tetragonal Au1 Br4 Rb2 (P4/mmm, tetragonal) | DFT-PBEsol | mean atomic volume: 36.5 Å³ per atom
MgLaPd2 (R-3m) | SevenNet-0 (machine-learned potential) | mean atomic volume: 22.0 Å³ per atom
WO3 (Pm-3m) | DFT-PBEsol | mean atomic volume: 13.8 Å³ per atom [observed: WO3 (P21/c): volume 13.22 Å³/atom (diffraction)]
hexagonal Pb1 Te1 (P6₃/mmc, hexagonal) | DFT-PBEsol | mean atomic volume: 34.0 Å³ per atom [observed: Pb1 Te1 (Fm-3m): volume 33.36 Å³/atom (120 K, diffraction)]
tetragonal F1 Li1 Pb1 Te1 (P4/nmm, tetragonal) | DFT-r2SCAN | mean atomic volume: 22.1 Å³ per atom
monoclinic Fe6 Ir1 Sn1 (C2/m, monoclinic) | MACE-MPA-0 (machine-learned potential) | mean atomic volume: 13.3 Å³ per atom
tetragonal Pt1 Rh1 Ru2 (P4mm, tetragonal) | PET-MAD-S 1.6 (machine-learned potential) | mean atomic volume: 14.0 Å³ per atom
Al2Te3 (R-3) | SCAN+rVV10 | mean atomic volume: 27.0 Å³ per atom
monoclinic Co2 Ni3 Pt1 (Pm, monoclinic) | PET-OMat-S (machine-learned potential) | mean atomic volume: 11.8 Å³ per atom
monoclinic Hf2 Pd1 Si2 (C2/m, monoclinic) | SevenNet-l3i5 (machine-learned potential) | mean atomic volume: 16.8 Å³ per atom
orthorhombic S5 Se1 Zn6 (C222, orthorhombic) | DFT-PBEsol | mean atomic volume: 19.7 Å³ per atom
cubic Cu1 Nb3 (Pm3̄n, cubic) | DFT-r2SCAN | mean atomic volume: 16.6 Å³ per atom